1. Ga4Al4NAs7 [R3m]: HSE enthalpy of formation -0.43 eV per atom
2. ordered Ge0.5Sn0.5S1.5Te0.5 [P3m1]: r²SCAN+D3(BJ) enthalpy of formation -0.24 eV per atom
3. MgCdO2 [R-3m]: DFT-LDA enthalpy of formation -2.10 eV per atom
4. In4Rh3 [Cmmm]: OFR2 (remark: doubtful: it includes the strain energy of another functional's geometry) enthalpy of formation -0.43 eV per atom
5. ordered Mg0.2Hg0.4Zn0.4Te [Imm2]: r²SCAN enthalpy of formation -0.50 eV per atom
6. As2Be2Mg [P-3m1]: WC (remark: doubtful: it includes the strain energy of another functional's geometry) enthalpy of formation -0.36 eV per atom
7. Cd6HgSeTe6 [R3m]: PET-OMat-S+D3(BJ) (machine-learned potential) enthalpy of formation -0.32 eV per atom
8. B8InTa3 [P6/mmm]: r²SCAN-L (remark: doubtful: it includes the strain energy of another functional's geometry) enthalpy of formation -0.39 eV per atom
9. GaN: HSE (remark: doubtful: it includes the strain energy of another functional's geometry) enthalpy of formation -0.60 eV per atom [measured: formation enthalpy -37.7 kcal/mol (standard heat of formation extracted from N2 equilibrium pressure curve, equilibrium N2 pressure)]
10. Cs2I6KTl3 [Cm]: r²SCAN enthalpy of formation -1.35 eV per atom
11. Al2Ga2N3Sb [C2]: HSE enthalpy of formation -0.35 eV per atom
12. MgSbTa [P4/nmm]: PET-OMAD-S (machine-learned potential) enthalpy of formation -0.20 eV per atom
13. NbRuTi2 [P4/mmm]: r²SCAN+rVV10 enthalpy of formation -0.40 eV per atom
14. Ge2Sr [I4_1/amd]: HSE (remark: doubtful: it includes the strain energy of another functional's geometry) enthalpy of formation -0.45 eV per atom
15. Cd2K2SSe2 [C2/m]: optB86b-vdW (remark: doubtful: it includes the strain energy of another functional's geometry) enthalpy of formation -0.92 eV per atom
16. KLiZnS2 [I-4m2]: HSE enthalpy of formation -1.24 eV per atom
17. ordered In0.5Ga0.5As [Pmc2_1]: MS1 (remark: doubtful: it includes the strain energy of another functional's geometry) enthalpy of formation -0.28 eV per atom
18. TiNb2Al9 [P-3m1]: r²SCAN enthalpy of formation -0.35 eV per atom
19. PdV5 [Cmmm]: MS-B86bl enthalpy of formation -0.13 eV per atom
20. HgZn7S7Se [P3m1]: DFT-LDA (remark: doubtful: it includes the strain energy of another functional's geometry) enthalpy of formation -0.76 eV per atom
21. Ge2Si [P-62m]: r²SCAN enthalpy of formation 0.60 eV per atom
22. Zr2Al3 [P4/m]: r²SCAN-L enthalpy of formation -0.51 eV per atom [measured: Zr2Al3 (Fdd2): formation enthalpy -270 kJ/mol, or -0.57 eV/atom (Knudsen effusion)]
23. NbO3Sr [R-3c]: HSE (remark: doubtful: it includes the strain energy of another functional's geometry) enthalpy of formation -2.88 eV per atom
24. BrIS2V [P-1]: r²SCAN+D3(BJ)-ATM enthalpy of formation -0.85 eV per atom
25. trigonal CTi2 [R-3m]: GGA-PBEsol enthalpy of formation -0.71 eV per atom
26. GeIrSi [Pmn2_1]: GGA-PBEsol enthalpy of formation -0.37 eV per atom
27. Mg3RuSc4 [P4/mmm]: HSE enthalpy of formation -0.29 eV per atom
28. DyLuO4 [Cm]: r²SCAN enthalpy of formation -3.22 eV per atom
29. AlTa [P-6m2]: RPA@r²SCAN enthalpy of formation -0.21 eV per atom [measured: AlTa (phase not stated): formation enthalpy -19.2 kcal/mol (298 K)]
30. AlB8Cd3 [P6/mmm]: HSE enthalpy of formation 0.36 eV per atom
31. C6Mo3TiV2 [P3m1]: vdW-DF-C09 (remark: doubtful: it includes the strain energy of another functional's geometry) enthalpy of formation -0.36 eV per atom
32. Cu2TlGaSe4 [I-42m]: HSE enthalpy of formation -0.48 eV per atom